HSE06 hybrid DFT gives LiAgPtF6 (P-31c) a calculated minimum direct band gap of 3.60 eV, a bandgap calculated with spin–orbit coupling (SOC) of 3.57 eV and a calculated direct gap E_g,dir with spin-orbit coupling included of 3.60 eV.

When Xe (Fm-3m) is measured, the band gap is 9.33 eV (limit of the j=3/2 exciton series). When Xe (solid, Fm-3m) is measured, the band gap is 9.28 eV (exciton absorption spectrum). HSE06 hybrid DFT gives hexagonal close-packed Xe a calculated minimum direct band gap of 7.40 eV, a bandgap calculated with spin–orbit coupling (SOC) of 6.93 eV and a calculated direct gap E_g,dir with spin-orbit coupling included of 6.93 eV.

HSE06 hybrid DFT predicts that half-Heusler YNiBi has a calculated minimum direct band gap of 1.19 eV, a bandgap calculated with spin–orbit coupling (SOC) of 0.16 eV and a calculated direct gap E_g,dir with spin-orbit coupling included of 0.86 eV.

HSE06 hybrid DFT gives CsNa2Pu2Br7 (I4/mmm) a calculated minimum direct band gap of 1.01 eV.

HSE06 hybrid DFT gives CsCaYCl6 (P312) a calculated minimum direct band gap of 6.95 eV and a bandgap calculated with spin–orbit coupling (SOC) of 6.87 eV.

HSE06 hybrid DFT predicts that KSr2AtO6 (R-3) has a calculated minimum direct band gap of 3.49 eV, a bandgap calculated with spin–orbit coupling (SOC) of 3.14 eV and a calculated direct gap E_g,dir with spin-orbit coupling included of 3.54 eV.

HSE06 hybrid DFT gives Ba2V2O5 (P4/mmm) a calculated minimum direct band gap of 0.23 eV.

HSE06 hybrid DFT predicts that LiAlF4 (C2/c) has a calculated minimum direct band gap of 9.95 eV and a bandgap calculated with spin–orbit coupling (SOC) of 9.95 eV.

HSE06 hybrid DFT gives K(F2)2(HF2) (C2/m) a calculated minimum direct band gap of 4.92 eV and a bandgap calculated with spin–orbit coupling (SOC) of 4.92 eV.

HSE06 hybrid DFT predicts that TlCuPuS3 (Cmcm) has a calculated minimum direct band gap of 1.50 eV.

HSE06 hybrid DFT predicts that C5H11O6P (P-1) has a calculated minimum direct band gap of 7.33 eV and a bandgap calculated with spin–orbit coupling (SOC) of 7.12 eV.

HSE06 hybrid DFT predicts that RaCoPoO6 (C2) has a calculated minimum direct band gap of 3.05 eV and a bandgap calculated with spin–orbit coupling (SOC) of 3.03 eV.

HSE06 hybrid DFT gives Mn2SnO4 (Pbam) a calculated minimum direct band gap of 1.97 eV and a bandgap calculated with spin–orbit coupling (SOC) of 1.97 eV.

HSE06 hybrid DFT gives C12H13NO3S (P21) a calculated minimum direct band gap of 4.88 eV and a bandgap calculated with spin–orbit coupling (SOC) of 4.88 eV.

HSE06 hybrid DFT gives In(NH3)2F3 (C2/m) a calculated minimum direct band gap of 6.69 eV and a bandgap calculated with spin–orbit coupling (SOC) of 6.17 eV.

HSE06 hybrid DFT predicts that C10H22Cl2CuN2O8S2 (P-1) has a calculated minimum direct band gap of 3.81 eV.

HSE06 hybrid DFT predicts that C16H20AuN4NaO4S6 (P-1) has a calculated minimum direct band gap of 2.17 eV, a bandgap calculated with spin–orbit coupling (SOC) of 2.16 eV and a calculated direct gap E_g,dir with spin-orbit coupling included of 2.16 eV.

HSE06 hybrid DFT gives RbSr2CdF8 (Pmmm) a calculated minimum direct band gap of 2.44 eV.

HSE06 hybrid DFT predicts that K2MnI5 (I4mm) has a calculated minimum direct band gap of 0.27 eV.

HSE06 hybrid DFT predicts that CrTi2V3(PO4)6 (P1) has a calculated minimum direct band gap of 2.92 eV.

HSE06 hybrid DFT predicts that K3Ba2UO6 (C2/m) has a calculated minimum direct band gap of 3.51 eV.

r2SCAN+rVV10 gives Ba5GeBi2 (Pnma) a calculated minimum direct band gap of 0.73 eV and a bandgap calculated with spin–orbit coupling (SOC) of 0.47 eV.

HSE06 hybrid DFT gives PtTiO4 (I4_1md) a calculated minimum direct band gap of 2.36 eV, a bandgap calculated with spin–orbit coupling (SOC) of 2.35 eV and a calculated direct gap E_g,dir with spin-orbit coupling included of 2.39 eV.

r2SCAN meta-GGA gives SrB2S4 (Cc) a calculated minimum direct band gap of 3.23 eV.